formula, symmetry, case, functional, remark, result, measured
orthorhombic BaSr4Sc, Amm2, -, r2SCAN+SOC, doubtful: it includes the strain energy of another functional's geometry, formation enthalpy 0.24 eV per atom, -
triclinic ordered Pt5Se0.5S3.5, P1, -, HSEsol, -, DOS within ~0.4 eV of E_F 0.233 states/eV per atom, -
monoclinic BaWAs3, C2/m, -, HSE06, -, calculated VBM–CBM gap 0.00 eV, -
trigonal Ni2AuCuSn4, P312, -, r2SCAN+rVV10, -, formation enthalpy -0.17 eV per atom, -
cubic ZrAuCuIn, F-43m, at the lattice parameters of ZrRhCuIn, PBEsol, -, DOS within ~0.2 eV of E_F 0.351 states/eV per atom; Fermi velocity averaged over the Fermi surface 6.377 10⁵ m/s, -
tetragonal ZrNb9, P4/mmm, -, BEEF-vdW, -, DOS within ~0.2 eV of E_F 1.606 states/eV per atom, -
cubic ZrFeCo4, F-43m, "(001) biaxial strain, ε = -2.4%", r2SCAN, -, DOS within ~0.2 eV of E_F 0.755 states/eV per atom; electron spin polarization in an energy window around E_F -46.09 %; largest single-site spin moment (m_max) 3.095 μB; orbital moment m_orb of the most strongly magnetic element 0.070 μB; strain energy 9.000 meV per atom; average in-plane stress (σ_xx + σ_yy)/2 (tensile > 0) -4.904 GPa, -
monoclinic Hg2SO4, P2/c, -, MACE-MPA-0+D3(BJ) (machine-learned potential), -, formation enthalpy -1.15 eV per atom, "formation enthalpy = -740 kJ/mol (298.15 K, CODATA evaluation of measurements)"
orthorhombic RuNi5Si6, Pmm2, -, mBEEF, -, average volume per atom 11.5 Å³/atom, -
AlGa3AsSb3, P3m1, -, MS-PBEl, doubtful: it includes the strain energy of another functional's geometry, formation enthalpy -0.16 eV per atom, -
Ru4ZnGa5, P4/mmm, -, HSE06, -, K_0 185 GPa, -
monoclinic ordered Y2Se0.5Te2.5, C2/m, -, optB88-vdW, -, DOS within ~0.2 eV of E_F 0.172 states/eV per atom, -
monoclinic CuGeP2, Cm, -, SevenNet-0 (machine-learned potential), -, relative energy E_rel (reference: I-42d ordering) 39.28 meV per atom, -
4H-ZnS, -, "(11-20) biaxial strain, ε = -0.5%", GW (G₀W₀@r2SCAN), -, calculated VBM–CBM gap 3.55 eV, "unstrained ZnS (4H, P63mc): band gap = 3.85 eV"
trigonal Pt2Al3, P-3m1, uniaxial [0001] strain of -2.4%, HSE06, -, average volume per atom 15.7 Å³/atom, -
Al7P2As3Sb2, Cm, -, mBJ, -, calculated min. direct gap 1.341 eV, -
monoclinic SrBiO3, P2_1/c, -, r2SCAN-L, doubtful, harmonic average of the effective mass of holes over crystal directions 1.022 m₀, -
rhombohedral PtCo3Ni, R3m, uniaxial [010] strain of +0.75%, PBEsol, -, c-axis lattice parameter 30.47 angstrom; density ρ 12.23 g/cm3; average nearest-neighbor distance ⟨d_NN⟩ 2.458 angstrom; shortest Ni–neighbor distance in the first coordination shell 2.433 angstrom; longest Ni bond length in the first coordination shell 2.648 angstrom; average lateral strain -0.209 %, -
orthorhombic CrTe2, Pnnm, "(001) biaxial strain, ε = -1%", OFR2, not the ground state, net magnetic moment μ 0.00 μB/atom, unstrained CrTe2 (P-3m1): saturation moment per atom = 0.5667 μB
FeCo4Zn2Sn, P4/mmm, -, HSE06, -, DOS within ~0.2 eV of E_F 0.384 states/eV per atom; electron spin polarization in an energy window around E_F -41.31 %; largest single-site spin moment (m_max) 3.220 μB, -
tetragonal HfNi5As, P4/mmm, -, SevenNet-0 (machine-learned potential), -, polycrystalline shear modulus in the Voigt-Reuss-Hill approximation 48.55 GPa; polycrystalline Young's modulus (Hill) 133.7 GPa; single-crystal elastic constant C11 218.7 GPa; single-crystal elastic constant C12 161.7 GPa; single-crystal elastic constant C13 161.5 GPa; single-crystal elastic constant C33 223.3 GPa, -
monoclinic VMoAlGe3, Cm, at the lattice parameters of VMoSiGe3, LDA, -, DOS within ~0.4 eV of E_F 0.519 states/eV per atom, -
orthorhombic Cu3AgO4, Fmmm, -, PBEsol, "doubtful: the average over energy may be far from the value at the Fermi level itself, and can even change the other way", DOS within ~0.4 eV of E_F 0.528 states/eV per atom, -
monoclinic Cu2HgSiSTe3, Cm, -, HSE06, -, calculated min. direct gap 0.978 eV; harmonic average of the effective mass of holes over crystal directions 0.253 m₀, -